| crystal | symmetry | case | functional | remark | volume [Å³ per atom] | measured |
|---|---|---|---|---|---|---|
| Mo₄CuGeC₂ | P6̄m2, No. 187 | - | MS-B86bl | - | 13.0 | - |
| ordered Cd₀.₅Hg₀.₅Se | R3m, No. 160 | - | Stillinger-Weber (force field) | - | 27.9 | - |
| zirconium diselenide (ZrSe₂) | P4/nmm, No. 129 | - | DFT-PBEsol | - | 21.0 | - |
| Zn8Sn | I4/mmm | - | DFT (LDA) | - | 14.3 | - |
| RaAgSF | P4/nmm, No. 129 | +1.5% strain applied along the [001] axis | hybrid DFT (HSE06) | - | 22.6 | - |
| NaNbO₂ | P6̄m2, No. 187 | - | DFT (r2SCAN) | - | 11.1 | NaNbO2 (P63/mmc): volume 11.01 Å³/atom (diffraction) |
| Ti₅Mo₄Al | P4/mmm, No. 123 | - | r2SCAN+rVV10 | - | 15.8 | - |
| monoclinic NiCo2Se4 | C2/m | - | DFT-PBEsol | - | 15.6 | - |
| Y₈S₃ | R3̄m, No. 166 | - | DFT (r2SCAN) | - | 27.6 | - |
| HfWSiGe | P21/m | - | PET-OMat-S (machine-learned potential) | doubtful: it relaxed to a cell whose proportions differ from the given one's by over 8% | 16.4 | - |
| Ba₂GaO₃Br | P4/nmm, No. 129 | under 3 GPa pressure | hybrid DFT (HSE06) | - | 17.9 | - |
| Ge₇Si₆C | R3m, No. 160 | under 12 GPa pressure | DFT (r2SCAN) | - | 17.9 | - |
| ordered Ag₂In₀.₅Ga₀.₅ | Cmcm, No. 63 | - | hybrid DFT (HSE06) | - | 18.4 | - |
| Ni₂AgSn₄ | R3̄m, No. 166 | - | DFT-PBEsol | - | 19.5 | - |
| Sc2TaMn2 | Cmmm | - | DFT-PBEsol | - | 17.1 | - |
| Nb2VPt | P42/mmc | spins alternating (110) planes | DFT-PBEsol | - | 15.9 | - |
| K2InBiCl6 | R3 | - | DFT-PBEsol | - | 33.0 | - |
| C₁₄H₁₂F₁₂I₂N₂ | P1̄, No. 2 | under 4 GPa pressure | rVV10 | - | 9.8 | C14H12F12I2N2 (P-1) at ambient pressure: volume 12.08 Å³/atom (90 K, diffraction) |
| PbS | Pm-3m | at 3 GPa | PBEsol+D3 | - | 21.5 | PbS (Fm-3m) at ambient pressure: volume 25.91 Å³/atom (150 K, diffraction) |
| Sr₂ZnPBi | Cmc2₁, No. 36 | under 4 GPa pressure | DFT (r2SCAN) | - | 26.9 | - |
| FeNi₂Te₄ | C2/m, No. 12 | - | PET-OMat-S (machine-learned potential) | - | 20.1 | - |
| ZnSiO3 | Ibam | - | PET-OMat-S (machine-learned potential) | doubtful: a label or description may not fit the structure that was computed | 14.4 | ZnSiO3 (C2/c): volume 11.05 Å³/atom (diffraction) |
| Sr₂NiO₃F | P4/nmm, No. 129 | - | r2SCAN+rVV10 | - | 13.1 | - |
| TiTaCu₅Pt | Pmm2, No. 25 | -2.4% biaxial strain parallel to (001) | DFT (r2SCAN) | - | 13.3 | - |
| IrBiTe | Pmn21 | - | MACE-MPA-0 (machine-learned potential) | - | 25.2 | - |
| stannite-type silver zinc tin sulfide | - | - | PET-MAD-S 1.6 (machine-learned potential) | - | 22.9 | - |
| Fe2ZnSi | P4/mmm | +3% uniaxial strain along [001] | PET-OMat-S (machine-learned potential) | - | 11.5 | - |
| Na₂ScSbSe₄ | P2/m, No. 10 | - | PET-OMat-S (machine-learned potential) | - | 25.0 | - |
| LaYSbP | R3m | - | optB88-vdW | - | 28.7 | - |
| ScSe₄ | P4/mcc, No. 124 | - | DFT (r2SCAN) | - | 24.2 | - |
| ordered Sc₄.₅Al₁.₅N | P3̄m1, No. 164 | under 4 GPa pressure | TM | - | 17.7 | - |
| Ca₂ZrPt₇P₃ | I4̄m2, No. 119 | - | HSEsol | - | 16.8 | - |